DFT results

GeSiO4 (Cmmm) (+3% biaxial strain in the (001) plane, other dimensions held) was studied in PBEsol, where its total (electronic + ionic) dielectric constant equals 16.2.
LuBi$_{2}$O$_{4}$Cl (P4/mmm, tetragonal) (-0.5% biaxial strain in the (001) plane) was studied in PBE, where its total (electronic + ionic) dielectric constant equals 25.4.
Within PBE+D3(BJ), calcium iodide (P6$_{3}$mc, hexagonal) (on the lattice of CdI2) is found to have a total (electronic + ionic) dielectric constant of 6.2.
Sc$_{2}$GaN$_{3}$ (P$\bar{3}$m1, trigonal) was studied in PBEsol, where its total (electronic + ionic) dielectric constant equals 45.8.
Within PBE, In$_{3}$ScAl$_{2}$N$_{6}$ (P31m, trigonal) (-2.4% uniaxial strain along [11-20], other dimensions held) (remark: doubtful) is found to have a total (electronic + ionic) dielectric constant of 11.5.
CdPtF$_{6}$ (R$\bar{3}$, rhombohedral) (on the lattice of ZnPtF6) was studied in PBE, where its total (electronic + ionic) dielectric constant equals 5.6.
cubic zinc telluride was studied in r²SCAN, where its total (electronic + ionic) dielectric constant equals 10.5. As measured, ZnTe (F-43m) has a static permittivity of 10.1.
WMoS3Se (P3m1) was studied in PBE+D3(BJ), where its total (electronic + ionic) dielectric constant equals 12.8.
Within r²SCAN+D4, 2H-aluminum nitride is found to have a total (electronic + ionic) dielectric constant of 8.1. Experiment gives AlN (P63mc) a static permittivity of 9.14 (wurtzite, quoted from earlier experiment).
w-boron nitride (+1% uniaxial strain along [11-20]) was studied in PBEsol, where its total (electronic + ionic) dielectric constant equals 6.9. In experiments on unstrained BN (phase not stated), the static permittivity is 7.1.
Within r²SCAN, wurtzite tin carbide (P6$_{3}$mc, hexagonal) (remark: doubtful) is found to have a total (electronic + ionic) dielectric constant of 12.9.
Ba$_{2}$ZrTiO$_{6}$ (P4mm, tetragonal) was studied in PBEsol, where its total (electronic + ionic) dielectric constant equals 54.9.
LiInSe2 (Pna21) was studied in PBEsol, where its total (electronic + ionic) dielectric constant equals 8.8. Experiment gives LiInSe2 (Pna21) a static permittivity of 8.5 (orthorhombic).
zirconia (P4$_{2}$/nmc, tetragonal) was studied in PBEsol, where its total (electronic + ionic) dielectric constant equals 50.0. In the lab, ZrO2 (P42/nmc) shows a static permittivity of 26 (tetragonal, ceramic, 298 K, at 100 kHz).
Within PBEsol, B1 lithium fluoride (+0.8% uniaxial strain along [001]) is found to have a total (electronic + ionic) dielectric constant of 9.4. In experiments on unstrained LiF (NaCl structure, Fm-3m), the static permittivity is 9.3 (single crystal, 298 K).
Within PBE, yttrium orthoaluminate (R$\bar{3}$c, rhombohedral) (+1.5% biaxial strain in the (0001) plane) is found to have a total (electronic + ionic) dielectric constant of 79.9. Experiment gives unstrained YAlO3 (Pnma) a static permittivity of 15.7 (at microwave frequency).
α-potassium bifluoride (-0.75% uniaxial strain along [100]) was studied in PBE, where its total (electronic + ionic) dielectric constant equals 6.5.
Within PBEsol, Ga$_{2}$Al$_{3}$P$_{5}$ (C2, monoclinic) is found to have a total (electronic + ionic) dielectric constant of 11.3.
lithium tungstate (Fd$\bar{3}$m, cubic) (+1.2% biaxial strain in the (001) plane) was studied in PBEsol, where its total (electronic + ionic) dielectric constant equals 10.7. In experiments on unstrained Li2WO4 (R-3), the static permittivity is 5.5 (ceramic, microwave frequency, sintered at 640 C).
Within PBE+D3(BJ), Al$_{2}$TeSe (R3m, rhombohedral) (remark: doubtful) is found to have a total (electronic + ionic) dielectric constant of 9.5.
Within PBE+D3(BJ), 1T-SnSSe (remark: doubtful) is found to have a total (electronic + ionic) dielectric constant of 18.3.
Al$_{3}$BN$_{4}$ (P$\bar{4}$3m, cubic) was studied in PBE, where its total (electronic + ionic) dielectric constant equals 10.0.
Within PBEsol, CsCl-type potassium bromide (at 2 GPa) is found to have a total (electronic + ionic) dielectric constant of 6.7. When KBr (phase not stated) at ambient pressure is measured, the static permittivity is 4.9 (298 K, dc).
Cu2GaAlO4 (P-3m1) was studied in PBEsol, where its total (electronic + ionic) dielectric constant equals 10.0.